{"formula": "Al3Ga4As7", "sg": "#160", "xc": "DFT (PBE)", "mean electron effective mass [m_e]": 0.04}
{"formula": "Sr2TiSnO6", "sg": "#87", "xc": "MACE-MPA-0 (machine-learned potential)", "volume [Å³/atom]": 13}
{"formula": "ordered Pb3Hg0.5Zn0.5S4", "sg": "#10", "xc": "DFT (PBE)", "density [g/cm³]": 6.836, "mean distance to the nearest neighbour [Å]": 2.653, "lattice constant a [Å]": 7.366, "lattice constant b [Å]": 4.296, "lattice constant c [Å]": 13.90, "β of the conventional cell [°]": 102.9}
{"formula": "YGaAlN3", "sg": "#4", "xc": "DFT (PBE)", "theoretical band gap [eV]": 2.4}
{"formula": "CoPtAl2", "sg": "#123", "xc": "PET-OMat-S (machine-learned potential)", "elastic constant C44 [GPa]": 99.60, "Poisson's ratio (Hill average)": 0.382}
{"formula": "rock-salt HfN", "xc": "DFT (r2SCAN)", "bulk modulus [GPa]": 292, "measured": "bulk modulus = 260 GPa"}
{"formula": "HfSn3O8", "sg": "#21", "xc": "mBJ", "mean electron effective mass [m_e]": 0.42}
{"formula": "rhombohedral Bi", "sg": "R-3m", "xc": "BLYP", "remark": "doubtful: it relaxed to a cell whose proportions differ from the given one's by over 8%", "volume [Å³/atom]": 42, "measured": "volume = 35.38 Å³/atom (diffraction)"}